First-principles data

HfZr2Hg3 (I4/mmm, No. 139)
functional: DFT (PBEsol)
ΔE_f: -0.2 eV atom⁻¹

In3PAsSb (Pm, No. 6)
functional: hybrid DFT (HSE06)
calculated bandgap energy: 0.2 eV

ZrTiPd2Si2 (P-4m2, No. 115)
functional: DFT (PBEsol)
ΔE_f: -0.7 eV atom⁻¹

Ba3BiAs4 (Immm, No. 71)
functional: optB88-vdW
mean atomic volume: 35 Å³ per atom

CH4N2Se (Pnma, No. 62)
functional: rVV10
mean atomic volume: 12 Å³ per atom

U2Ni3Al (P63/mmc)
functional: DFT (PBEsol)
lattice parameter along the a axis: 5.143 Å
cell parameter along the c axis: 7.627 Å
crystal density: 12.91 g cm⁻³
⟨d_NN⟩: 2.507 Å
shortest U–neighbor distance in the first coordination shell: 2.628 Å
maximum first-shell bond length around uranium: 3.197 Å

rutile manganese dioxide
functional: hybrid DFT (HSE06)
calculated smallest valence-to-conduction band gap at the same k-point: 1.770 eV
maximum local spin moment: 2.540 μ_B
measured: band gap = 0.25 eV (pyrolusite), ordered moment = 2.34 μB (rutile, for Mn, neutron scattering)

MgCdZn4O6 (P3, No. 143), (0001) biaxial strain, ε = +3%
functional: evGW@r2SCAN
calculated smallest valence-to-conduction band gap at the same k-point: 3.235 eV

PdCo2PtIn2 (P3m1)
functional: HSE12s
remark: doubtful: the cells may differ in a second way, such as a distortion that only some of them made, so their differences needn't come from the stated change
near-Fermi-level density of states (DOS, window half-width ≈ 0.2 eV): 0.298 states/eV per atom
spin polarisation in the vicinity of the Fermi level: -4.45 %
maximum local spin moment: 2.036 μ_B

Al7P4Sb3 (R3), -2% biaxial strain in the (11-20) plane
functional: SG4
calculated smallest valence-to-conduction band gap at the same k-point: 1.278 eV

C4H11NO2Se (Pmn2_1, No. 31), with the lattice vectors of C4H11NO2S
functional: HSE06+D3
effective mass of electrons: 0.99 m_e

BaSrRhH5 (Imm2, No. 44), [100] axis strained uniaxially by -1.2%
functional: SevenNet-l3i5 (machine-learned potential)
elastic strain energy: 0.301 meV/atom
applied uniaxial stress (σ > 0 for tension): -0.526 GPa

C12Br8N4S2 (C2/m)
functional: r2SCAN+D3(BJ)
near-Fermi-level density of states (DOS, window half-width ≈ 0.4 eV): 0.244 states/eV per atom

TiCu3Al8 (C222, No. 21), pressure: 6 GPa
functional: DFT (r2SCAN)
mean atomic volume: 15 Å³ per atom

Ta4Te5S3 (Cm, No. 8)
functional: r2SCAN+rVV10
crystal density: 8.159 g cm⁻³
⟨d_NN⟩: 2.589 Å
lattice parameter along the a axis: 27.66 Å
lattice parameter b: 3.538 Å
cell parameter along the c axis: 6.099 Å
conventional unit cell angle β: 96.04 °

hafnium triselenide (P2_1/m, No. 11), [010] axis strained uniaxially by -1.5%
functional: r2SCAN+D3(BJ)
mean atomic volume: 23 Å³ per atom

Sc2Au2Zn3 (C2/m, No. 12)
functional: DFT-LDA
near-Fermi-level density of states (DOS, window half-width ≈ 0.2 eV): 0.554 states/eV per atom

BrI (Cmcm, No. 63), (001) biaxial strain, ε = -2%
functional: HSE06+D3
remark: doubtful
harmonic average of the effective mass of holes over crystal directions: 1.437 m_e

In6P4SbAs (C222, No. 21)
functional: GW (G0W0 from r2SCAN)
calculated smallest valence-to-conduction band gap at the same k-point: 0.717 eV

LiBa4Bi3O12 (Im-3m, No. 229), [111] axis strained uniaxially by +1%
functional: DFT (r2SCAN)
mean atomic volume: 15 Å³ per atom

Ba2HfTaO6 (P4/mmm), +2% biaxial strain in the (110) plane
functional: BEEF-vdW
mean atomic volume: 15 Å³ per atom

MgSn5O6 (P4mm, No. 99), pressure: 6 GPa
functional: HSE06@PBE
calculated bandgap energy: 0.4 eV

In7As4Sb3 (R3, No. 146)
functional: DFT (PBEsol)
remark: without LO-TO splitting
ω_max(Γ): 212 1/cm

Ti2Mo2AgCu3 (P4mm, No. 99)
functional: SCAN
near-Fermi-level density of states (DOS, window half-width ≈ 0.2 eV): 0.986 states/eV per atom